DFT results

When the thallium monochloride(001) surface (Fm-3m, no. 225) (9.8 Å thick film) is calculated with GGA-PBEsol (remark: doubtful: it includes the strain energy of another functional's geometry), the surface energy per unit area is 0.11 J m-2.
We ran GGA-PBE on the lithium bismuthate(11-20) surface (R-3c, no. 167) (10.8 Å thick film) and found that its ionization potential (IP) is 7.47 eV.
When Se-site As in ordered CdS0.5Se0.5 (R3m, no. 160) (25% arsenic-substituted, +0.5% equibiaxial strain in (0001) ∥ cubic {111}) is calculated with RPBE, the computed width of the largest electronic gap close to EF is 0.541 eV and the computed E_LUMO − E_HOMO is 0.000 eV.
When W2V2S5Te3 (Cm, no. 8) is calculated with r²SCAN+D3(BJ), the a is 25.78 Å, the lattice parameter b is 3.315 Å, the lattice constant c is 5.738 Å, the mass per unit volume is 6.918 g/cm^3, the mean nearest-neighbor separation is 2.442 Å and the conventional unit cell angle β is 97.69 degrees.
We ran GGA-PBEsol on the beta-molybdenum digermanide(001) surface (I4/mmm, no. 139) (4.1 Å thick film) and found that its DOS near EF (about ±0.2 eV) is 1.325 states/eV per atom.
When wurtzite zinc monoselenide (P63mc, no. 186) is calculated with GGA-PBE, the volume is 23.6 Å³ per atom. As measured, ZnSe (P63mc) has a volume of 22.39 Å³/atom (diffraction).
We ran revTPSS on a neutral vacant W site in a sheet of tungsten(IV) sulfide (36 atoms/cell) and found that its electron affinity χ is 5.40 eV.
When Al5PAs3Sb (R3m, no. 160) is calculated with PBE0, the computed width of the largest electronic gap close to EF is 1.677 eV and the computed E_LUMO − E_HOMO is 1.677 eV.
We ran r²SCAN on CoNi2Si6 (I4/mmm, no. 139) and found that its DOS near EF (about ±0.2 eV) is 0.141 states/eV per atom.
We ran GGA-PBE on a (100) slab of aluminum(III) oxide (~12 Å thick, outermost Al replaced by Ga) and found that its computed lowest direct bandgap is 3.663 eV.
We ran optB88-vdW on ScGa3O6 (R-3, no. 148) (remark: doubtful) and found that its hole eff. mass (directional harmonic avg.) is 2.250 m_e.
When ordered Sb2Te1.5Se1.5 (Cm, no. 8) is calculated with DFT-LDA, the formation energy from the elements is -0.18 eV per atom.
When the ordered Hg0.5Cd0.5Se(11-20) surface (P3m1, no. 156) (6.6 Å thick film) is calculated with GGA-PBE, the surface energy per unit area is 0.18 J m-2.
We ran GGA-PBEsol on Pb4Sn2S4TeSe (C2) and found that its volume is 26.7 Å³ per atom.
When the rutile-type chromium(IV) oxide(100) surface (4.4 Å thick film) is calculated with DFT-LDA (remark: doubtful: it includes the strain energy of another functional's geometry), the surface energy per unit area is 1.44 J m-2.
We ran GGA-PBEsol on the ilmenite cadmium metatitanate(10-11) surface (17.3 Å thick film) and found that its mean nearest-neighbor separation is 1.924 Å, its film thickness (nucleus to nucleus) is 16.71 Å and its shortest interatomic distance d_min is 1.757 Å.